GaAl5P3As3 (space group P3m1), +2% biaxial strain in the (0001) plane, other dimensions held | DFT (LDA) | calculated smallest direct gap: 1.258 eV
Al2 As3 Ga1 (space group P3m1), -0.8% uniaxial strain along [1-100] | HSE06@PBE | calculated smallest direct gap: 1.892 eV
Sb1 Sc1 Se1 Te2, sheet, +1% uniaxial strain along a shortest lattice vector | DFT-HSE06 | calculated smallest direct gap: 1.310 eV
LiInBr2I2 (space group P2/m), +2% biaxial strain in the (100) plane, other dimensions held | HSE06@PBE | calculated smallest direct gap: 2.641 eV
paraelectric LiNbO3 (space group R-3c) | HSE06@PBE | calculated smallest direct gap: 4.533 eV [experiment: LiNbO3 (R3c): smallest direct gap = 4.3 eV (single crystal, 298 K, direct transition)]
B2 CsBr, at 1.5 GPa | HSE06@PBE | calculated smallest direct gap: 5.838 eV [experiment: CsBr (CsCl type, Pm-3m) at ambient pressure: band gap = 7.3 eV (mostly low-temperature values)]
B1 PbSe | GW (G0W0 from PBE) | calculated smallest direct gap: 0.588 eV [experiment: smallest direct gap = 0.29 eV (rocksalt, 300 K, direct)]
S4 Se3 Zn7 (space group R3m), +2.4% biaxial strain in the (0001) plane | mBJ | calculated smallest direct gap: 2.926 eV
Bi1 Na1 O2 (space group C2/c), +1.5% uniaxial strain along [001], other dimensions held | HSE06@PBE | calculated smallest direct gap: 1.957 eV
ordered In0.75Ga0.25N (space group C2/m), -1.6% biaxial strain in the (001) plane | DFT-PBE | calculated smallest direct gap: 1.058 eV
Hf1 O6 Sr2 Zr1 (space group P4/mmm) | DFT-PBE | calculated smallest direct gap: 3.778 eV
wurtzite ZnS (space group P63mc), +2% biaxial strain in the (0001) plane | PBEsol+D3(BJ) | calculated smallest direct gap: 1.820 eV [experiment: unstrained ZnS (2H, P63mc): band gap = 3.91 eV (2 K, gap at Gamma)]
Pt1 S4 Sn1 (space group P2/m), -2% biaxial strain in the (100) plane | GW (G0W0 from PBE) | calculated smallest direct gap: 2.158 eV
TiSiO4 (space group P21/c), on the lattice of SnSiO4 | TASK | calculated smallest direct gap: 2.160 eV
Sb2 Se2 Te1, sheet, +1.6% biaxial strain in its plane | PBE+D3(BJ) | calculated smallest direct gap: 0.995 eV
Al1 Ga1 O3 (space group R-3) | HSE06@PBE | calculated smallest direct gap: 5.957 eV [experiment: Al1 Ga1 O3 (alloy, R-3c): band gap = 6.45 eV (film, XPS energy-loss onset)]
Al2 As1 Ga6 P7 (space group P3m1), +0.75% biaxial strain in the (0001) plane | DFT-PBEsol | calculated smallest direct gap: 1.115 eV
In1 N6 Sc4 Y1 (space group Cm), -4.5% uniaxial strain along [010] | DFT-HSE06 | calculated smallest direct gap: 1.567 eV
SnO2 (space group P42/nmc) | DFT (LDA) | calculated smallest direct gap: 1.226 eV [experiment: SnO2 (P42/mnm): band gap = 3.5 eV (n-type electrode)]
HfO2 (space group I4/m) | PBE0@PBE | calculated smallest direct gap: 7.041 eV [experiment: HfO2 (monoclinic, P21/c): smallest direct gap = 5.61 eV (powder, 300 K, diffuse reflectance)]
SnO, sheet, -1.5% uniaxial strain along a shortest lattice vector | HSE06@PBE | calculated smallest direct gap: 4.163 eV
Al1 N1 (space group F-43m) | GW (G0W0 from LDA) | calculated smallest direct gap: 5.622 eV [experiment: Al1 N1 (F-43m): smallest direct gap = 5.93 eV (film, spectroscopic ellipsometry)]
HgZnSiSe2S2 (space group P-4), -1.5% biaxial strain in the (110) plane | PBE0 | calculated smallest direct gap: 3.050 eV
Al1 Ga1 Mg1 O4 (space group R3m) | r2SCAN+D3(BJ) | calculated smallest direct gap: 3.648 eV